Simulation summary

Mn3Fe9Co in P1, No. 1
functional: DFT-r2SCAN
largest atomic moment: 3.26 μB
magnetisation: 2.13 T
size of the spin polarisation at Fermi level: 28 %

Mo3Te2O15 in Cc, No. 9
functional: DFT-r2SCAN
shear modulus: 79 GPa
Young's modulus: 173 GPa

NaLaTi2O6 in R3
functional: DD-RSH-CAM with spin-orbit coupling
calculated band gap: 4.7 eV

CeTh7O16 in Fm-3m, No. 225
functional: DFT-r2SCAN
static dielectric constant: 22

CsAlSe2 in C2/c, No. 15
functional: G0W0 with the Bethe-Salpeter equation (from r²SCAN)
calculated optical gap by G0W0 and the Bethe-Salpeter equation: 4.38 eV
energy of the lowest direct exciton by G0W0 and the Bethe-Salpeter equation: 4.39 eV
calculated binding energy of the exciton that the optical gap counts: 0.37 eV

SrCaAlTaO6 in F-43m, No. 216
functional: DFT-r2SCAN
shear modulus: 117 GPa
Young's modulus: 291 GPa

Be3Ge2SiAs6 in Fdd2, No. 43
functional: DFT-HSE06
calculated band gap: 1.4 eV

ScHf2N2 in Immm
functional: DFT-r2SCAN
magnetic moment: 0.0 μB/atom

Ti6O in P-31c, No. 163
functional: DFT-r2SCAN
volume: 15 Å³/atom
expt.: volume 15.49 Å³/atom (diffraction)

BaBiSbO6 in P312, No. 149
functional: DFT-r2SCAN
calculated band gap: 2.4 eV

InAsSe3 in R3m, No. 160
functional: r²SCAN+rVV10
volume: 24 Å³/atom

Nb2CSe2 in P63mc, No. 186
functional: r²SCAN+rVV10
bulk modulus: 74 GPa

Sr15Ti16TeO48 in Fmm2, No. 42
functional: DFT-HSE06
volume: 12 Å³/atom

Rb2Sr2GeNb2O10 in P4/mmm, No. 123
functional: DFT-r2SCAN
shear modulus: 57 GPa
Young's modulus: 143 GPa

Na2Zn11S12 in P-4m2, No. 115
functional: r²SCAN+rVV10
formation energy: -1.0 eV/atom

Cu2AuO4(130) in C2/c, No. 15
functional: r²SCAN+U+rVV10
surface energy: 1.4 J/m2

BaPbSe2(001) in C2/c, No. 15
functional: DFT-r2SCAN
surface energy: 0.2 J/m2

BeSiP2 in Pna21, No. 33
functional: r²SCAN+rVV10
volume: 17 Å³/atom

Ni2Cu7Be8Pb in P4/nmm
functional: DFT-PBEsol
calculated band gap: 0.0 eV

MgIn2(P2S6)2 in P2
functional: the study of doping limits (r²SCAN+rVV10, against HSE06's band edges)
n-type doping limit below the conduction-band bottom: 0.92 eV

MgAuAl(210) in F-43m, No. 216
functional: DFT-r2SCAN
work function: 4.0 eV

Fe2Cr4O15 in C2, No. 5
functional: r²SCAN+U+rVV10
density: 2.94 g/cm³
energy above competing phases: 70 meV/atom

barium oxide in P63/mmc, No. 194
functional: r²SCAN+rVV10, with faces that a learned potential relaxed and DFT didn't
formation energy of a 5 nm particle, from slabs that a learned potential relaxed and DFT didn't: -2.651 eV per atom

MgSi8As10 in C2/m, No. 12
functional: a learned potential, on slabs that it relaxed and DFT didn't
mean surface energy of the equilibrium shape, from slabs that a learned potential relaxed and DFT didn't: 0.43 J/m²
share of the equilibrium shape on its main form of face, from slabs that a learned potential relaxed and DFT didn't: 34 %
flatness of the equilibrium shape, from slabs that a learned potential relaxed and DFT didn't: 1.76
elongation of the equilibrium shape, from slabs that a learned potential relaxed and DFT didn't: 2.38
sphericity of the equilibrium shape, from slabs that a learned potential relaxed and DFT didn't: 0.74

Cs3In4B4N4 in P-6m2, No. 187
functional: r²SCAN+rVV10
magnetic moment: 0.0 μB/atom

SnGeClF3 in P213, No. 198
functional: DFT-HSE06
calculated band gap: 4.8 eV

Ag8CuMg15Ga7SnS32 in P1, No. 1
functional: HSEsol
magnetic moment: 0.0 μB/atom

Pb6La2HfSn2Te13 in P-1, No. 2, neutral missing Pb atom (VPb)
functional: r²SCAN+rVV10
change of the net moment by a vacancy: 0.00 μB

LiNiIrSi(110) in F-43m, No. 216
functional: DFT-r2SCAN
adsorption energy of COOH by r2SCAN: -2.17 eV
adsorption energy of HCOO by r2SCAN: -2.18 eV
adsorption energy of COOH less that of HCOO by r2SCAN: 0.01 eV

HfNi in Pnma, No. 62
functional: DFT-r2SCAN
mean energy of a set of vacancies: 2.17 eV

Cs2TcO3F3 in P3m1, No. 156
functional: derived from HSE06, and from the study of self-trapping (r²SCAN+rVV10, with the carrier's self-interaction removed)
calculated band gap less the depth of the self-trapped hole's level: 1.97 eV

TaW2Pd(221) in P42/mmc, No. 131
functional: DFT-r2SCAN
work function: 4.2 eV